{"compound": "alpha-ZrSi", "space_group": "No. 62", "experiment": "formation enthalpy -35 kcal/mol (B27 orthorhombic)", "method": "LAK", "E_f [eV/atom]": -0.92}
{"compound": "Zr5Ge3", "space_group": "No. 193", "method": "r²SCAN+D3", "E_f [eV/atom]": -0.90}
{"compound": "HoAu2", "space_group": "No. 139", "method": "rev-vdW-DF2", "E_f [eV/atom]": -0.93}
{"compound": "CsBi4Te6", "space_group": "No. 12", "method": "LAK", "E_f [eV/atom]": -0.36}
{"compound": "LiH", "space_group": "No. 225", "experiment": "formation enthalpy -90.64 kJ/mol, or -0.4697 eV/atom (298 K, 7Li isotope)", "method": "BEEF-vdW, with its ensemble's spread", "E_f [eV/atom]": -0.43}
{"compound": "Fe2P-type Pt2Ge", "method": "r²SCAN+D3", "E_f [eV/atom]": -0.37}
{"compound": "cubic Laves phase ScNi2", "experiment": "formation enthalpy -129 kJ/mol (give or take 0.024, by direct synthesis calorimetry)", "method": "PBE", "E_f [eV/atom]": -0.53}
{"compound": "ErPO4", "space_group": "I41/amd", "experiment": "formation enthalpy -1985 kJ/mol, or -3.429 eV/atom (powder, 298 K, oxide-melt drop solution calorimetry)", "method": "B3LYP", "E_f [eV/atom]": -3.28}
{"compound": "hexagonal Laves phase HfAl2", "method": "rVV10", "E_f [eV/atom]": -0.45}
{"compound": "half-Heusler HfCoSb", "method": "PBEsol", "E_f [eV/atom]": -0.75}
{"compound": "Sr2SnSe5", "space_group": "No. 18", "method": "PBE0", "E_f [eV/atom]": -1.32}
{"compound": "calomel (HgCl)", "experiment": "formation enthalpy -265.2 kJ/mol for Hg2Cl2 (compiled standard thermodynamic table)", "method": "BEEF-vdW, with its ensemble's spread", "E_f [eV/atom]": -0.58}
{"compound": "orthorhombic BiTaO4", "method": "PBE+D3", "E_f [eV/atom]": -2.26}
{"compound": "Na2MoO4", "space_group": "Fd-3m", "experiment": "formation enthalpy -1466 kJ/mol (298 K)", "method": "revPBE+D3", "E_f [eV/atom]": -2.04}
{"compound": "D022 TaAl3", "space_group": "No. 139", "experiment": "formation enthalpy -0.247 eV/atom (298 K, Knudsen effusion mass spectrometry)", "method": "BLYP", "E_f [eV/atom]": -0.31}
{"compound": "Ba2GdNbO6", "space_group": "No. 87", "method": "revPBE+D3", "E_f [eV/atom]": -3.05}
{"compound": "CrB-type ZrNi", "experiment": "formation enthalpy -101 kJ/mol (give or take 0.016, by direct synthesis calorimetry)", "method": "LDA", "E_f [eV/atom]": -0.49}
{"compound": "Pd2ZrGa", "space_group": "No. 225", "method": "SCAN", "E_f [eV/atom]": -0.79}
{"compound": "orthorhombic perovskite NaOsO3", "method": "revTPSS", "E_f [eV/atom]": -1.19}
{"compound": "rocksalt CaSe", "space_group": "No. 225", "experiment": "formation enthalpy -368.2 kJ/mol (B1, 298.15 K)", "method": "rev-vdW-DF2", "E_f [eV/atom]": -2.11}
{"compound": "anosovite-type Ta3N5", "experiment": "formation enthalpy -849.8 kJ/mol (powder, high-temperature oxide melt drop solution calorimetry)", "method": "revPBE+D3", "E_f [eV/atom]": -0.99}
{"compound": "spinel ZnFe2O4", "space_group": "Fd-3m", "experiment": "formation enthalpy -1171.6 kJ/mol (298 K)", "method": "r²SCAN+U", "E_f [eV/atom]": -1.71}
{"compound": "Li2Mo2O5(SeO3)2", "space_group": "No. 31", "method": "r²SCAN+D3", "E_f [eV/atom]": -1.73}
{"compound": "Cs2Cd3Te4", "space_group": "No. 72", "method": "r²SCAN+D3", "E_f [eV/atom]": -0.87}